formula & symmetry & system & theory & magnetization M [μB/atom] & observed \\
\hline
PtNi & Pmmn & +2% [001] uniaxial strain, lateral dimensions fixed & DFT (PBEsol) & 0.54 & unstrained Ni0.5Pt0.5 (alloy, Fm-3m): saturation moment per atom = 0.22 μB (average moment per atom) \\